First-principles data

We ran HSE06 on a nanosheet of Sb₂SeTe₂ (+0.75% in-plane biaxial strain) (remark: doubtful) and found that its ionization energy is 5.76 eV. When the (112̄0) facet of Ge₃SSeTe in P3m1 (film 5.9 angstroms in thickness) is calculated with r2SCAN, the ionization energy is 5.30 eV. When a nanosheet of In₂Ga₄Se₃S₃ in Cm (1 monolayer) is calculated with r2SCAN+D3(BJ) (remark: doubtful), the ionization energy is 6.29 eV. When the (112̄0) facet of wurtzite ZnTe (film 4.3 angstroms in thickness) is calculated with PBEsol, the ionization energy is 5.62 eV. Measurements on ZnTe (cubic) find an ionisation energy of 5.76 eV (298 K, photoelectric threshold). We ran PBEsol on a neutral Sn vacancy (VSn) (site 2 of 2) in a sheet of Sn₃PbO₄ (32 atoms/cell) (remark: doubtful) and found that its ionization energy is 5.29 eV. When the (110) facet of Ga₂AlAs₃ in Cmc2₁ (film 11.8 angstroms in thickness) is calculated with LDA, the ionization energy is 5.31 eV. We ran HSEsol on a neutral Te-on-Se antisite (TeSe) in a sheet of ScSbSeTe₂ (35 atoms/cell) (remark: doubtful) and found that its ionization energy is 5.48 eV. We ran PBE on a nanosheet of HfZr₂Se₆ in R3̄ (1 monolayer) and found that its ionization energy is 5.73 eV. When a nanosheet of Tl₅InI₆ is calculated with PBE (remark: doubtful), the ionization energy is 4.95 eV. When the (001) facet of galena (PbS) (film 17.7 angstroms in thickness) is calculated with PW91, the ionization energy is 4.36 eV. Experiment gives PbS (Fm-3m) an ionisation energy of 5 eV (photoemission threshold). We ran HSE06 on a nanosheet of Hf₂SeS₃ and found that its ionization energy is 6.69 eV. When the (112̄0) facet of wurtzite AlSb (film 8.7 angstroms in thickness) is calculated with PBE+D3, the ionization energy is 5.04 eV. In experiments on AlSb (phase not stated), the ionisation energy is 5.22 eV (photothreshold). When the (110) facet of zinc blende CdSe in F4̄3m (film 13.2 angstroms in thickness) is calculated with PBEsol, the ionization energy is 5.75 eV. When CdSe (phase not stated) is measured, the ionisation energy is 6.62 eV (single crystal, (110) face, 1x1 surface). When a nanosheet of 3R-WS₂ (1 monolayer) is calculated with LDA, the ionization energy is 5.93 eV. In experiments on WS2 (R3m), the ionisation energy is 5.74 eV (film, 1 layer). We ran PBE on the (10-10) surface of wurtzite ZnSe in P63mc (14.0 Å film) and found that its ionization energy is 5.68 eV. In experiments on ZnSe (F-43m), the ionisation energy is 6.7 eV (sum of band gap and electron affinity). When the (100) surface of TaNO in C2/m (6.2 Å film) is calculated with PBEsol, the ionization energy is 7.41 eV.